Computed values

Q: What does GGA-PBEsol give for beta-GaN?
A: The Poisson's ratio (Hill average) is 0.264, the Vickers hardness (empirical estimate) is 15.88 GPa, the longitudinal speed of sound in a polycrystal is 7.332 km/s, the transverse speed of sound in a polycrystal is 4.151 km/s and the elastic Debye temperature is 610.9 K.
When it is measured, the Knoop hardness is 1830 kgf/mm² (zincblende). When GaN (P63mc) is measured, the longitudinal speed of sound is 7.8 km/s (from the single-crystal elastic constants) and the transverse speed of sound is 4.444 km/s (single crystal, average of measured single-crystal elastic constants). When GaN (wurtzite, P63mc) is measured, the Poisson's ratio is 0.23 and the Debye temperature is 600 K.

Q: What does GGA-PBE give for TiF₂ in No. 225?
A: The theoretical band gap is 0.44 eV.

Q: What does GGA-PBE give for BN in F-43m (+1.2% uniaxial strain along [001])?
A: The energy relative to the unstrained cell is 1.792 meV/atom and the uniaxial stress, positive in tension is 8.644 GPa.

Q: What does GGA-PBEsol give for Zr₄CN₃ in No. 123?
A: The density of states within about 0.2 eV of the Fermi level is 0.313 states/eV per atom.

Task: estimate the r²SCAN result for Rb in Im-3m (+2.4% biaxial strain in the (111) plane, other dimensions held).
Answer: resistivity from phonons at 300 K (in the basal plane) 6.838 μΩ cm, resistivity from phonons at 300 K (along c) 6.442 μΩ cm, electron-phonon coupling constant λ 0.121 and electrons' mean free path at 300 K 41.04 nm
In experiments on unstrained Rb (Im-3m), the resistivity is 12.84 μΩ cm (293.15 K). In experiments on unstrained Rb (bcc, Im-3m), the resistivity is 12.5 μΩ cm (293.15 K).

Task: estimate the GGA-PBEsol result for TaAs in P-6m2.
Answer: formation energy -0.61 eV per atom

Task: estimate the GGA-PBEsol result for AgIn in No. 164.
Answer: volume 20.5 Å³ per atom

Task: estimate the PBE+D3 result for ordered Ga₀.₅Al₀.₅N in No. 123 (biaxially strained by -1.2% in the (001) plane).
Answer: energy relative to the unstrained cell 3.546 meV/atom and mean in-plane stress, positive in tension -5.332 GPa

Q: What does GGA-PBEsol give for CaF2-type PtGa₂ (biaxially strained by -2% in the (110) plane)?
A: The density of states within about 0.2 eV of the Fermi level is 0.374 states/eV per atom, the mean Fermi velocity is 10.56 10⁵ m/s, the Drude plasma energy (mean over directions) is 8.323 eV, the resistivity times mean free path, ρλ (mean over directions) is 8.024 10⁻¹⁶ Ω m² and the mean in-plane stress, positive in tension is -3.075 GPa.

Q: What does WC give for L11 PtCu in No. 166?
A: The density of states within about 0.2 eV of the Fermi level is 0.411 states/eV per atom and the mean Fermi velocity is 7.652 10⁵ m/s.

Q: What does rVV10 give for B2 YZn in Pm-3m?
A: The density of states within about 0.2 eV of the Fermi level is 1.170 states/eV per atom, the mean Fermi velocity is 2.941 10⁵ m/s, the Drude plasma energy (mean over directions) is 4.163 eV and the resistivity times mean free path, ρλ (mean over directions) is 10.38 10⁻¹⁶ Ω m².

Q: What does GGA-PBEsol give for NiB in Cmcm (+2% biaxial strain in the (001) plane)?
A: The lattice constant a is 2.952 Å, the lattice constant b is 7.448 Å, the lattice constant c is 2.912 Å, the density is 7.209 g/cm³, the mean distance to the nearest neighbour is 1.950 Å and the shortest distance from Ni to its first shell of neighbours is 2.121 Å.
In the lab, NiB (Cmcm) shows a = 2.925, b = 7.396, c = 2.966 Å (diffraction, on the paper's own axes). In the lab, unstrained NiB (CrB type, Cmcm) shows a density of 7.13 g/cm³.

Task: estimate the GW (G0W0 from PBE) result for zinc-blende AlSb (P = 4 GPa).
Answer: theoretical smallest direct gap 2.855 eV
Experimentally, AlSb (zincblende, F-43m) at ambient pressure has a smallest direct gap of 2.3 eV (295 K, critical point E0, electroreflectance).

Task: estimate the mBJ result for antifluorite Mg₂Si (+0.8% strain applied along the [111] axis).
Answer: theoretical band gap 0.56 eV
Experimentally, unstrained Mg2Si (antifluorite, Fm-3m) has a band gap of 0.77 eV (0 K).

Q: What does revPBE give for ZnSe in No. 225 (remark: doubtful: it includes the strain energy of another functional's geometry)?
A: The energy relative to the wurtzite structure is 316.9 meV/atom.

Task: estimate the GGA-PBEsol result for C40 NbSi₂ in No. 181.
Answer: formation energy -0.67 eV per atom
In the lab, it shows a formation enthalpy of -32.1 kcal/mol (298 K).